Benchmark for Cs5AsP4S12 (P42/m)

Volume
- calculated, r2SCAN+rVV10: 29.64 Å³/atom
- lab: 30.63 Å³/atom (293 K, diffraction)